{"formula": "ordered LiTa0.5Nb0.5O3", "sg": "C2/c, #15", "xc": "r²SCAN+rVV10", "remark": "doubtful", "directionally averaged hole effective mass (harmonic mean) [m0]": 1.514}
{"formula": "Pb2O3", "sg": "Cmcm, #63", "xc": "DFT (LDA)", "calculated energy gap [eV]": 0.77}
{"formula": "NaAlSi", "sg": "P4/nmm, #129", "case": "(110) in-plane biaxial strain of +1%", "xc": "DFT (r2SCAN)", "remark": "without LO-TO splitting", "maximum zone-center phonon frequency (no LO-TO splitting) [cm⁻¹]": 410}
{"formula": "MgLaScO4", "sg": "I4mm, #107", "xc": "hybrid DFT (HSE06)", "calculated energy gap [eV]": 4.20}
{"formula": "Cs2SiF6", "sg": "Fm-3m, #225", "case": "uniaxial [111] strain of +1%", "xc": "r²SCAN+D3(BJ)", "low-frequency dielectric constant": 4.7}
{"formula": "hcp In", "xc": "SCAN", "volume [A^3/atom]": 26.0, "experiment": "In (I4/mmm): volume = 25.49 Å³/atom (diffraction)"}
{"formula": "HfPtS4", "sg": "P2/m, #10", "case": "(100) in-plane biaxial strain of -3.6%", "xc": "GW (G0W0 from PBE)", "calculated energy gap [eV]": 1.22}
{"formula": "BaCdF4", "sg": "R-3m, #166", "xc": "HSE06@PBE", "calculated energy gap [eV]": 5.95}